{"compound": "tin(IV) oxide", "space_group": "P6₂22", "method": "PET-MAD-S 1.6 (machine-learned potential)", "volume [Å³ per atom]": 22.5, "measured": "SnO2 (P42/mnm): volume 11.92 Å³/atom (diffraction)"}
{"compound": "NiSBr", "system": "atomically thin sheet", "method": "revPBE", "density of states within about 0.2 eV of the Fermi level [states/eV per atom]": 0.681}